Calculated properties

Formula & Symmetry & Case & Functional & Remark & Result & experiment \\
\hline
NiCo2Pd & P4mm & - & AM05 & - & cell volume per atom 11.5 Å³/atom & - \\
Zr₂N₂O & C2/m & - & r2SCAN+rVV10 & - & heat of formation -2.37 eV per atom & - \\
SbScSe2Te & Cm & - & rVV10 & - & bulk modulus B 34 GPa & - \\
YTa₂Ru₃ & P4/mmm & - & DFT (PBEsol) & - & basal-plane resistivity scaling figure of merit (ρ0λ) 17.48 10⁻¹⁶ Ω m²; ρλ figure of merit for c-axis transport 9.989 10⁻¹⁶ Ω m²; Poisson's ratio (Hill) 0.312; polycrystalline P-wave velocity 4.755 km s⁻¹; transverse acoustic velocity vT in polycrystalline form 2.485 km s⁻¹; elastic-constant Debye temperature TD 323.1 K & - \\
Sc₂InGaN₄ & C2/m & - & DFT (r2SCAN) & - & crystal density 6.079 g/cm³; average distance from each atom to its closest neighbor 2.206 Å; lattice parameter a 10.36 Å; lattice constant b 3.193 Å; c 5.549 Å; lattice angle β of the conventional cell 100.3 degrees & - \\
Ca₂Ir₂ZnSi & P4mm & - & DFT (r2SCAN) & - & crystal density 7.508 g/cm³; average distance from each atom to its closest neighbor 2.626 Å; lattice parameter a 4.233 Å; c 6.887 Å; average of the 4 shortest interatomic distances from the Zn site 2.564 Å & - \\
RbKCaH₄ & I4mm & +1.8% shear deformation between [001] and [100] & DFT (PBEsol) & without LO-TO splitting & highest optical phonon frequency at Γ 1217 cm-1 & - \\
K₂SnSeTe & P2₁/m & - & PET-OMat-S+D3(BJ) (machine-learned potential) & - & elastic-constant Debye temperature TD 146.5 K & - \\
CaLa₂Cu & R3̄m & - & r2SCAN+rVV10 & doubtful: it includes the strain energy of another functional's geometry & heat of formation 0.09 eV per atom & - \\
Mo2In3Sb & Fmm2 & - & AM05 & - & D(E) averaged from about 0.2 eV below to about 0.2 eV above EF 0.460 states/eV per atom & - \\
ordered Ga₀.₂₅Al₀.₇₅N & P3m1 & under uniaxial strain of +1.5% in the [0001] direction & DFT (r2SCAN) & - & cell volume per atom 10.8 Å³/atom & - \\
Ag₃VTe₄ & P4̄3m & - & DFT (PBEsol) & - & cell volume per atom 30.9 Å³/atom & - \\
ordered Zn₀.₂Hg₀.₈Se & I4̄ & - & DFT (r2SCAN) & - & cell volume per atom 28.0 Å³/atom & - \\
LaY₃ & P6̄m2 & - & SevenNet-l3i5 (machine-learned potential) & without LO-TO splitting & highest optical phonon frequency at Γ 103 cm-1 & - \\
TaNbMoAl & P4mm & - & MACE-MPA-0 (machine-learned potential) & - & elastic modulus C44 63.64 GPa; Poisson's ratio (Hill) 0.324; polycrystalline P-wave velocity 5.173 km s⁻¹; transverse acoustic velocity vT in polycrystalline form 2.643 km s⁻¹; elastic-constant Debye temperature TD 343.9 K & - \\
SnPb₃C₂Ge₂ & Pmm2 & - & DFT (PBEsol) & without LO-TO splitting & highest optical phonon frequency at Γ 475 cm-1 & - \\
GaI₂ & C2/m & - & r2SCAN+D3(BJ) & doubtful: it relaxed to a cell whose proportions differ from the given one's by over 8% & cell volume per atom 41.8 Å³/atom & GaI2 (R3c): volume 39.97 Å³/atom (diffraction) \\
GaAl₆As₅P₂ & R3m & - & DFT (r2SCAN) & - & mh* (harmonic average over directions) 0.281 m₀ & - \\
MnSi₂ & P6₄22 & - & DFT (r2SCAN) & - & cell volume per atom 11.5 Å³/atom & - \\
YScZn₂ & P4/mmm & - & DFT (r2SCAN) & - & basal-plane resistivity scaling figure of merit (ρ0λ) 11.52 10⁻¹⁶ Ω m² & - \\
V₂H & C222 & - & DFT (PBEsol) & - & D(E) averaged from about 0.2 eV below to about 0.2 eV above EF 0.657 states/eV per atom; average Fermi velocity 3.518 10⁵ m/s; G_VRH 47.64 GPa; Young's modulus (Voigt–Reuss–Hill average) 132.5 GPa; ħω_p (directional average) 5.340 eV; (ρλ)_avg over directions 7.421 10⁻¹⁶ Ω m² & - \\
Si₃Ge₂Sn & P3m1 & - & HISS & - & calculated bandgap 0.54 eV & - \\
Sn2Pb3Si3 & Amm2 & - & DFT (PBEsol) & - & cell volume per atom 30.7 Å³/atom & - \\
atokite (Pd₃Sn) & - & biaxially strained by +3.6% in the (001) plane, cell otherwise fixed & DFT (PBEsol) & - & calculated bandgap 0.00 eV & - \\
YInF₆ & Fm3̄m & - & DFT (r2SCAN) & doubtful & mh* (harmonic average over directions) 3.970 m₀ & - \\
Hf₂GaN & P6₃/mmc & - & DFT (PBEsol) & - & bulk modulus B 171 GPa & - \\
RbPbIrH₆ & P3m1 & - & DFT (PBEsol) & - & wavenumber of the lowest-lying optical phonon at the Brillouin zone centre (negative if imaginary) 58.26 cm-1; ε∞ (isotropic average) 5.403; mean long-wavelength refractive index 2.325; optical birefringence (extraordinary minus ordinary) -0.567 & - \\
YTiSi & P4/nmm & - & DFT (r2SCAN) & - & ρ(300 K) 64.8 uOhm cm & - \\
MgCN₂ & P6₃/mmc & under uniaxial strain of -2.4% in the [11̄00] direction & hybrid DFT (HSE06) & - & cell volume per atom 10.7 Å³/atom & - \\
MgCdHg2Se4 & I-42m & - & PBE0 & - & calculated bandgap 1.70 eV & - \\
LaScTa₂O₈ & C2 & (100) in-plane biaxial strain of -1% & DFT (PBEsol) & - & wavenumber of the lowest-lying optical phonon at the Brillouin zone centre (negative if imaginary) 83.92 cm-1; ε∞ (isotropic average) 5.135; mean long-wavelength refractive index 2.266 & - \\
MnCuZn₆ & P4/mmm & - & mTASK & - & net spin moment 0.49 μ_B/atom & - \\